Simulation summary

Q: What does HSE06@PBE give for the (100) surface of CsO3Cl (Pmn21) (13.1 Å film)?
A: The electron affinity χ is 0.82 eV.

Q: What does r2SCAN+rVV10 give for rhombohedral ordered Al0.75Ga0.25P0.5As0.5 (R3m, no. 160)?
A: The theoretical band gap is 1.70 eV.

Q: What does r2SCAN give for neutral Ni_{Pt} in tetragonal Fe6PtNi (P4/mmm, no. 123) (32-atom cell)?
A: The DOS within ~0.4 eV of E_F is 0.682 states/eV per atom, the electron spin polarization in an energy window around E_F is -62.19 %, the total spin moment per cell is 72.99 μ_B and the highest spin moment of any atom is 2.977 μ_B.

Q: What does LDA give for the (11-20) surface of MgCdZnO3 (P3m1) (4.7 Å film)?
A: The ionisation energy is 5.72 eV.

Q: What does PBE give for Sn_{In} in monoclinic ordered YSc0.5In0.5N2 (C2/m, no. 12) (1 in 4) (remark: doubtful: it includes the strain energy of another functional's geometry)?
A: The energy of substitution is 0.81 eV.

Q: What does PBEsol give for monoclinic HfWNi4 (100) (C2/m, no. 12) (3.9 Å film)?
A: The DOS within ~0.2 eV of E_F is 1.210 states/eV per atom.

Task: estimate the PBEsol result for a (110) film of AgSc (about 7 Å thick).
Answer: lattice constant a 3.385 Å, unit-cell parameter b 4.787 Å, average nearest-neighbor distance 2.858 Å and thickness excluding van der Waals radii 4.760 Å

Q: What does PET-OMat-S (machine-learned potential) give for P_{S} (site 3 of 5) in trigonal CdHg5S5Se (P3m1, no. 156) (1 in 15)?
A: The energy of substitution is 1.03 eV.

Task: estimate the SevenNet-0 (machine-learned potential) result for neutral Au_{Na} (next to 4 Na and 4 Sn) in cubic Na2AuSn (F-43m, no. 216) (32-atom cell, from the pure elements).
Answer: defect formation energy -0.27 eV

Task: estimate the HSEsol result for an atomically thin sheet of 1T-tin diselenide (5 layers).
Answer: theoretical smallest valence-to-conduction band gap at the same k-point 1.438 eV
Experimentally, bulk SnSe2 (P-3m1) has a smallest direct gap of 1.62 eV (optical measurement).

Q: What does PBEsol give for δ-dinickel silicide (100) (4.9 Å film)?
A: The E_vac − E_F is 4.88 eV.
As measured, Ni2Si (Pnma) has a work function of 4.94 eV.

Task: estimate the PBEsol result for neutral Te_{Zn} (site 4 of 6) in trigonal Zn6S4SeTe (P3m1, no. 156) (36-atom cell, from the pure elements).
Answer: defect formation energy 3.35 eV

Q: What does rev-vdW-DF2 give for Fe_{Mo} (next to 2 S and 4 Se) in orthorhombic ordered MoS1.5Se0.5 (Imm2, no. 44) (1 in 8)?
A: The total spin moment per cell is 2.001 μ_B and the highest spin moment of any atom is 1.709 μ_B.

Q: What does revPBE+D3(BJ) give for diamond-cubic germanium (001) (Fd-3m, no. 227) (8.5 Å film, hydrogen-capped)?
A: The ionisation energy is 4.68 eV.

Q: What does LDA give for delta′-dititanium nitride?
A: The DOS within ~0.2 eV of E_F is 0.398 states/eV per atom.

Q: What does MACE-MPA-0+D3(BJ) (machine-learned potential) give for monoclinic ordered Al0.4In0.4Ga0.2P (Pm, no. 6)?
A: The ΔE_f is -0.37 eV/atom.

Task: estimate the PBEsol result for the (100) surface of matlockite (PbFCl) (P4/nmm) (8.1 Å film).
Answer: theoretical band gap 3.76 eV
In experiments on bulk PbFCl (P4/nmm), the band gap is 5.2 eV (single crystal, reflection spectroscopy).

Task: estimate the PBEsol result for Sb_{Pt} in trigonal PtSeTe (P3m1, no. 156) (11.1% Sb).
Answer: lattice constant a 3.934 Å, c lattice constant 5.019 Å, average nearest-neighbor distance at the 6-coordinate dopant site 2.832 Å and change in average atomic volume 2.784 %

Q: What does LDA give for tetragonal HfW2CrN2 (P4mm, no. 99)?
A: The bulk elastic modulus is 335 GPa.

Task: estimate the PBE+D3(BJ) result for neutral Al_{Ga} (site 1 of 2) in trigonal GaAl2N3 (P3m1, no. 156) (48-atom cell, from the pure elements) (remark: doubtful: it includes the strain energy of another functional's geometry).
Answer: defect formation energy -1.95 eV

Q: What does HSE06@PBE give for the (11-20) surface of HfSiC2 (R3m) (8.2 Å film)?
A: The ionisation energy is 4.18 eV.

Task: estimate the LDA result for orthorhombic Ge2N2O (110) (Cmc2_1, no. 36) (9.8 Å film).
Answer: ionisation energy 6.69 eV

Q: What does vdW-DF2 give for Cl_{S} (next to 2 Mo and 1 Re) in orthorhombic MoReS2Te2 (Imm2, no. 44) (1 in 8) (remark: doubtful: it includes the strain energy of another functional's geometry)?
A: The energy of substitution is 0.57 eV.

Q: What does PBEsol give for hexagonal MnCo (11-20) (P-6m2, no. 187) (4.9 Å film) (remark: doubtful)?
A: The DOS within ~0.2 eV of E_F is 1.759 states/eV per atom, the electron spin polarization in an energy window around E_F is -16.76 % and the highest spin moment of any atom is 3.097 μ_B.

Q: What does PBEsol give for tetragonal MgHf2N3I (P4/mmm, no. 123)?
A: The cell volume per atom is 14.7 A^3/atom.

Q: What does MACE-MPA-0 (machine-learned potential) give for monoclinic W3Ge2Si4 (C2/m, no. 12)?
A: The polycrystalline shear modulus in the Voigt-Reuss-Hill approximation is 173.3 GPa and the isotropic Young's modulus in the Voigt–Reuss–Hill (VRH) scheme is 425.2 GPa.

Task: estimate the rigid-ion Morse (force field) result for hexagonal zinc metatitanate.
Answer: cell volume per atom 10.4 A^3/atom

Q: What does revPBE give for a (001)-oriented film of tantalum carbide (about 11 Å thick, with Hf for the outermost Ta)?
A: The E_vac − E_F is 3.14 eV.

Q: What does PBE give for GaAl5P6 (C222)?
A: The lattice constant a is 5.506 Å, the unit-cell parameter b is 16.52 Å and the c lattice constant is 5.506 Å.

Task: estimate the PBE result for CsRb3H4 (Pm-3m).
Answer: ⟨ε_∞⟩ 2.933, n_∞ (orientational average) 1.713 and birefringence n_∥ − n_⊥ relative to the optic axis 0.000

Task: estimate the GFN1-xTB (tight binding) result for tetragonal AlGa2As3 (I-4m2, no. 119).
Answer: cell volume per atom 23.2 A^3/atom

Q: What does PBEsol give for monoclinic BeHgZnTe3 (010) (Cm, no. 8) (6.4 Å film)?
A: The E_surf is 0.31 J/m^2.